First-principles data

Pb6SnS7 in R-3, -3% uniaxial strain along [11-20] by HSE -> calculated E_gap 0.18 eV
alpha-cristobalite SiO2 in P4_12_12 by GGA-PBE (remark: doubtful: it includes the strain energy of another functional's geometry) -> formation energy -2.77 eV per atom [experiment: formation enthalpy -909.5 kJ/mol (α-cristobalite, 298 K)]
RuLiGa2 in Fm-3m by WC -> calculated E_gap 0.00 eV
In4SbAs2P in P-42m by PET-OMat-S (machine-learned potential) -> minimum optical phonon frequency ω_min at the Γ point (imaginary modes negative) 49.01 cm-1
VSSe in P-3m1 by PBE+D3(BJ) -> ρ 4.999 g/cm3, ⟨d_NN⟩ 2.384 angstrom, unit cell dimension a 3.212 angstrom, cell length c 12.04 angstrom, average of the 6 shortest interatomic distances from the V site 2.410 angstrom
Sn2GeSiO8 in Pm by GGA-PBEsol -> m_h* (harmonic average over directions) 1.510 m₀, Hill-averaged shear modulus G_H 111.8 GPa, Young's modulus E in the Hill approximation 286.9 GPa
WCoBa2S6 in Fm-3m, at 8 GPa by GGA-PBE -> largest atomic spin magnetic moment 0.993 Bohr magnetons
cubic fluorite SnO2 by r²SCAN -> calculated E_gap 0.80 eV [experiment: SnO2 (rutile, P42/mnm): band gap 3.7 eV]
HgY in Pm-3m, +2% biaxial strain in the (001) plane by r²SCAN -> volume per atom 25.9 Å^3/atom [experiment: unstrained HgY (Pm-3m): volume 24.92 Å³/atom (diffraction)]
MnCuO2 in C2/m by GGA-PBEsol (remark: not the ground state) -> net spin moment 1.00 μB/atom
LuLiRb2Cl6 in R-3m by MACE-MPA-0 (machine-learned potential) (remark: without LO-TO splitting) -> highest optical phonon frequency at Γ 325 cm-1
GaIn3Te2Se2 in P3m1 by r2SCAN+rVV10 -> volume per atom 31.2 Å^3/atom
cubic perovskite TaKO3, -2% biaxial strain in the (001) plane by GGA-PBEsol -> calculated smallest direct gap 2.703 eV [experiment: unstrained TaKO3 (Pm-3m): smallest direct gap 4.15 eV (295 K, spectroscopic ellipsometry)]
Ru2SrBaO6 in Fm-3m by GGA-PBE (remark: doubtful: it includes the strain energy of another functional's geometry) -> formation energy -1.73 eV per atom
InBSb2 in Pmma by r2SCAN+rVV10 (remark: doubtful: it includes the strain energy of another functional's geometry) -> formation energy 0.50 eV per atom
Pd2Lu2Si in P4/mbm by PET-OMat-S (machine-learned potential) (remark: without LO-TO splitting) -> highest optical phonon frequency at Γ 184 cm-1
RuAs4 in P-1 by GGA-PBEsol -> m_h* (harmonic average over directions) 0.545 m₀
TiZrPb2O6 in R3m by HSE -> calculated E_gap 3.81 eV
MoWO6 in P4mm, -1.2% uniaxial strain along [110] by HSE06@PBE (remark: doubtful: the cells may differ in a second way, such as a distortion that only some of them made, so their differences needn't come from the stated change) -> calculated E_gap 1.36 eV
SnPbO2 in P4/nmm, +0.8% biaxial strain in the (001) plane by HSE06@PBE -> calculated smallest direct gap 2.550 eV
GeTi2O6 in C2 by rigid-ion Morse (force field) (remark: doubtful) -> volume per atom 18.5 Å^3/atom
Ti2ScKO6 in Amm2 by SevenNet-0+D3(BJ) (machine-learned potential) -> volume per atom 11.9 Å^3/atom
GaBSb2 in P-4m2 by optB88-vdW -> minimum optical phonon frequency ω_min at the Γ point (imaginary modes negative) 57.78 cm-1
Fe8Ni3CuO16 in C2 by r²SCAN -> largest atomic spin magnetic moment 4.070 Bohr magnetons